Computed values

When antimonselite (Sb2Se3) ([001] axis strained uniaxially by +2%) is calculated with r2SCAN+D3(BJ), the softest optical mode frequency at q = 0 (negative if unstable) is 18.21 1/cm.
When AlMg3Sc4 in P4/mmm is calculated with HSE06 hybrid DFT, the softest optical mode frequency at q = 0 (negative if unstable) is 93.80 1/cm.
When As2B4InP3 in R3m (P = 1.5 GPa) is calculated with GGA-PBEsol (remark: without LO-TO splitting), the maximum zone-center phonon frequency (no LO-TO splitting) is 774 1/cm.
We ran HSE06 hybrid DFT on Al3GaN3P in Cm (-1.5% (010) biaxial strain) and found that its theoretical band gap is 1.00 eV.
We ran PBEsol+D3(BJ) on CdMgSTe3Zn2 in Cm and found that its harmonic mean of the directional hole effective masses is 0.226 m_e.
We ran HSE06+D3(BJ) on Bi4Cl4OSSe2 in Cm ([001] axis strained uniaxially by +4.5%) and found that its theoretical band gap is 2.17 eV.
We ran HISS on Sc3As2S in Immm and found that its DOS within ~0.2 eV of EF is 0.217 states/eV per atom.
We ran DFT-LDA on MoAl in Fd-3m (remark: doubtful) and found that its average electron speed at the Fermi level is 5.253 10⁵ m/s.
When C3GeSi3Sn5 in Cm (+2% (010) biaxial strain) is calculated with GGA-PBEsol, the volume is 20.9 Å³ per atom.
We ran rev-vdW-DF2 on CoNiPt2 in C2/m and found that its DOS within ~0.4 eV of EF is 1.392 states/eV per atom, its spin polarization near the Fermi level is -55.05 % and its max. atomic spin moment ms is 1.883 μ_B.
When Se2Sn in R-3m is calculated with rVV10 (remark: without LO-TO splitting), the maximum zone-center phonon frequency (no LO-TO splitting) is 223 1/cm.
We ran GGA-PBEsol on ordered K2Se0.5S2.5 in Cm (remark: without LO-TO splitting) and found that its maximum zone-center phonon frequency (no LO-TO splitting) is 439 1/cm.
We ran GGA-PBEsol on AuInTe4 in C2/m (-3% (001) biaxial strain) (remark: doubtful) and found that its mean in-plane stress (negative in compression) is -3.811 GPa.
When Ta5V in P4/mmm (uniaxial [110] strain of +3%, laterally clamped) is calculated with PET-OMat-S (machine-learned potential) (remark: without LO-TO splitting), the maximum zone-center phonon frequency (no LO-TO splitting) is 183 1/cm.
When BLi3N2 (P42/mnm) at ambient pressure is measured, the volume is 9.45 Å³/atom (diffraction). When α-BLi3N2 (P = 10 GPa) is calculated with SOGGA, the volume is 8.2 Å³ per atom.
Measurements on unstrained AgScSe2 (orthorhombic, AgErSe2 type, P212121) find a density of 5.33 g/cm³ (X-ray density). When AgScSe2 in R3m ([0001] axis strained uniaxially by -1.5%) is calculated with r2SCAN meta-GGA, the cell parameter a is 3.947 Å, the lattice constant c is 21.08 Å, the mass per unit volume is 5.445 g cm⁻³, the average nearest-neighbor distance is 2.618 Å, the shortest Sc nearest-neighbour distance is 2.671 Å and the distance from Sc to its farthest first-shell neighbor is 3.104 Å.
When ordered GaTe0.25Se0.75 in Pm is calculated with MS-B86bl, the electron effective mass is 0.11 m_e.
When AuV8 in I4/mmm is calculated with PET-OMat-S (machine-learned potential), the Hill-averaged shear modulus GH is 51.83 GPa, the VRH Young's modulus is 141.8 GPa, the C11 is 254.8 GPa, the C12 is 136.2 GPa, the C13 is 143.8 GPa and the C33 is 257.1 GPa.
When As2Ga3In2Sb3 in R3m is calculated with HSE06 hybrid DFT, the theoretical band gap is 0.00 eV.
We ran AM05 on ZrPd in P4/nmm (on the lattice of TaPd) (remark: doubtful) and found that its average electron speed at the Fermi level is 3.551 10⁵ m/s.
When Heusler InPd2Ti is calculated with GGA-PBEsol, the C44 is 70.70 GPa and the Hill-averaged Poisson ratio is 0.411.
When S4ScZn3 in Cmmm (at the lattice parameters of Mg3ScS4) is calculated with vdW-DF-C09, the DOS within ~0.2 eV of EF is 0.380 states/eV per atom.
We ran GGA-PBEsol on InSnI3 in C2/m (remark: doubtful) and found that its one-third of the trace of the high-frequency dielectric tensor is 8.725 and its n∞ (orientational average) is 2.954.
We ran r2SCAN meta-GGA on MgO5SiSn in Cc and found that its static εr is 8.1.
We ran GGA-PBEsol on FeNiPt2 in P4/mmm (-0.5% (001) biaxial strain) and found that its volume is 13.1 Å³ per atom.
When AlMo3Nb2 in R-3m is calculated with HSE06 hybrid DFT (remark: without LO-TO splitting), the maximum zone-center phonon frequency (no LO-TO splitting) is 489 1/cm.
We ran LAK on AsCs2Mg2P in P4mm and found that its electron effective mass is 0.49 m_e.
We ran optB88-vdW on AlAuTe2 in I-42d (remark: without LO-TO splitting) and found that its maximum zone-center phonon frequency (no LO-TO splitting) is 293 1/cm.
We ran Stillinger-Weber (force field) on CdHg5S4Te2 in P3m1 (+3% uniaxial strain along [11-20], other dimensions held) (remark: without LO-TO splitting) and found that its maximum zone-center phonon frequency (no LO-TO splitting) is 348 1/cm.
When BiMgO3 in R-3 is calculated with WC, the electron effective mass is 0.67 m_e.
When Ca4Ga6O13 in I-43m is calculated with DFT-LDA (remark: doubtful: it includes the strain energy of another functional's geometry), the formation energy per atom is -2.60 eV atom⁻¹.
When BaO4Ra3 in Cmmm is calculated with r2SCAN+D4 (remark: doubtful), the harmonic mean of the directional hole effective masses is 0.909 m_e.